formula; symmetry; system; method; result; experiment
tetragonal Al₅RhTi; P4/mmm; -; HSE06; minimum optical phonon frequency ω_min at the Γ point (imaginary modes negative) 162.9 cm-1; -
SiH3Cl; Pmn21; -; r2SCAN+D3(BJ); minimum optical phonon frequency ω_min at the Γ point (imaginary modes negative) 65.64 cm-1; -
MoPt2-type Pt₂V; Immm; under biaxial strain of -1% in the (001) plane; PBEsol; minimum optical phonon frequency ω_min at the Γ point (imaginary modes negative) 113.9 cm-1; -
orthorhombic Cu₃O₄Sr; Cmmm; -1.5% axial strain in the [010] direction; r2SCAN; minimum optical phonon frequency ω_min at the Γ point (imaginary modes negative) 120.5 cm-1; -
C40 CrSi₂; -; +4.5% axial strain in the [112̄0] direction; MACE-MPA-0 (machine-learned potential); minimum optical phonon frequency ω_min at the Γ point (imaginary modes negative) 173.2 cm-1; -
tetragonal Al₄Ir₅Li; P4/mmm; -; PET-MAD-S 1.6 (machine-learned potential); minimum optical phonon frequency ω_min at the Γ point (imaginary modes negative) 60.66 cm-1; -
rhombohedral P; R3̄m; at 4 GPa; PBEsol+D3(BJ); minimum optical phonon frequency ω_min at the Γ point (imaginary modes negative) 99.05 cm-1; -
tetragonal CdFe₂Ti₈Zn; I4/mmm; +0.75% axial strain in the [001] direction; PBEsol; minimum optical phonon frequency ω_min at the Γ point (imaginary modes negative) 104.2 cm-1; -
monoclinic Ba₂Bi₂O₂S₃; C2/m; under biaxial strain of -1.5% in the (100) plane; PBEsol; "minimum optical phonon frequency ω_min at the Γ point (imaginary modes negative) 51.18 cm-1; ⟨ε_∞⟩ 8.006; directionally averaged long-wavelength refractive index 2.829"; -
hexagonal TeZn; P6₃mc; at 2 GPa; r2SCAN; minimum optical phonon frequency ω_min at the Γ point (imaginary modes negative) 26.53 cm-1; -
CaAu4Ag2; I4/mmm; -; PBEsol; "minimum optical phonon frequency ω_min at the Γ point (imaginary modes negative) 46.74 cm-1; basal-plane resistivity due to electron-phonon scattering at 300 K 8.028 μΩ-cm; phonon-limited resistivity along the c axis at 300 K 11.63 μΩ-cm; EPC constant λ 0.273; electronic MFP λ_e (T = 300 K) 15.10 nm"; -
SnGe6Si; I-4; +2% biaxial strain in the (001) plane; GFN1-xTB (tight binding); minimum optical phonon frequency ω_min at the Γ point (imaginary modes negative) 60.30 cm-1; -
monoclinic Al₂N₆Sc₃Y; P2/m; -; SevenNet-0+D3(BJ) (machine-learned potential); minimum optical phonon frequency ω_min at the Γ point (imaginary modes negative) -199.9 cm-1; -
ZnAs; Pbca; -2.4% uniaxial strain along [010]; PBEsol; "minimum optical phonon frequency ω_min at the Γ point (imaginary modes negative) 48.30 cm-1; orientation-averaged phonon thermal conductivity at 300 K 2.702 W/mK; directionally averaged lattice thermal conductivity at 300 K without isotope scattering 2.713 W/mK"; unstrained ZnAs (Pbca): thermal conductivity = 2 W/(m K) (295 K, total conductivity measured at 2-400 K)
CInNb₂ MAX phase; -; -; PET-OMat-S (machine-learned potential); minimum optical phonon frequency ω_min at the Γ point (imaginary modes negative) 65.26 cm-1; -
AgZn3InSe5; P1; -; MACE-MPA-0 (machine-learned potential); minimum optical phonon frequency ω_min at the Γ point (imaginary modes negative) 36.50 cm-1; -
AlB2-type ScZn₂; -; -; MACE-MPA-0 (machine-learned potential); minimum optical phonon frequency ω_min at the Γ point (imaginary modes negative) 104.5 cm-1; -
1T-PdTe₂; -; -1% axial strain in the [112̄0] direction; HSE06; minimum optical phonon frequency ω_min at the Γ point (imaginary modes negative) 62.94 cm-1; -
tetragonal CuTa₂; I4/mmm; -; PET-OMat-S (machine-learned potential); minimum optical phonon frequency ω_min at the Γ point (imaginary modes negative) 91.01 cm-1; -
tetragonal Cu₄Ti₃; I4/mmm; under biaxial strain of +2% in the (001) plane; PBEsol; minimum optical phonon frequency ω_min at the Γ point (imaginary modes negative) 112.1 cm-1; -
cubic AlHfIrMg; F4̄3m; -; vdW-DF3-opt1; minimum optical phonon frequency ω_min at the Γ point (imaginary modes negative) 135.9 cm-1; -
trigonal Mo₄NbTi; P3̄m1; -; PET-OMat-S (machine-learned potential); minimum optical phonon frequency ω_min at the Γ point (imaginary modes negative) 169.4 cm-1; -
2H-BaNiO₃; P6₃/mmc; under biaxial strain of +2% in the (0001) plane; PBEsol; minimum optical phonon frequency ω_min at the Γ point (imaginary modes negative) -31.53 cm-1; -
tetragonal Ca₈GeP₂Sn; I4/mmm; at 1 GPa; PET-OMat-S (machine-learned potential); minimum optical phonon frequency ω_min at the Γ point (imaginary modes negative) 74.38 cm-1; -
Cs2NaAsF6; Fm-3m; -; PBEsol; minimum optical phonon frequency ω_min at the Γ point (imaginary modes negative) 71.42 cm-1; -
tetragonal InPd₇; I4/mmm; +2% axial strain in the [100] direction; HSE06; minimum optical phonon frequency ω_min at the Γ point (imaginary modes negative) 89.74 cm-1; -
tetragonal Ag₂O₄PbZn; I4̄; -; PBEsol; minimum optical phonon frequency ω_min at the Γ point (imaginary modes negative) 16.20 cm-1; -
La3YSc4Sb4; I4mm; +3.6% shear strain between [001] and [100]; PET-MAD-S 1.6 (machine-learned potential); minimum optical phonon frequency ω_min at the Γ point (imaginary modes negative) 68.79 cm-1; -
triclinic FeN₄; P1̄; under biaxial strain of -2% in the (001) plane; PBEsol; minimum optical phonon frequency ω_min at the Γ point (imaginary modes negative) 348.9 cm-1; -
tetragonal Ga₄Sr; I4/mmm; -; PBEsol; minimum optical phonon frequency ω_min at the Γ point (imaginary modes negative) 44.27 cm-1; -
triclinic Mo₃O₁₂W; P1; under biaxial strain of +1.5% in the (001) plane; PBEsol; minimum optical phonon frequency ω_min at the Γ point (imaginary modes negative) 36.53 cm-1; -
hexagonal Al₂YZn₃; P6/mmm; -; PET-OMat-S (machine-learned potential); minimum optical phonon frequency ω_min at the Γ point (imaginary modes negative) 39.09 cm-1; -